DFT results

Task: estimate the HSE06 result for cubic LaAlO3 (at 9 GPa).
Answer: theoretical band-gap energy 5.04 eV
When LaAlO3 (R-3c) at ambient pressure is measured, the band gap is 5.6 eV (single crystal, optical measurement).

Task: estimate the vdW-DF-cx result for GeS2 [Pa-3, #205].
Answer: theoretical band-gap energy 0.00 eV
Experimentally, GeS2 (amorphous) has an optical gap of 3.07 eV (298 K, Tauc gap).

Q: What does PBE give for AuNiSeTe [R3m] (at 12 GPa)?
A: The theoretical band-gap energy is 0.00 eV.

Q: What does LDA give for Pb2ScNbO6 [Pmm2, #25]?
A: The theoretical band-gap energy is 2.30 eV.
Experimentally, Pb2ScNbO6 (alloy, Pm-3m) has a band gap of 3.2 eV (optical absorption edge).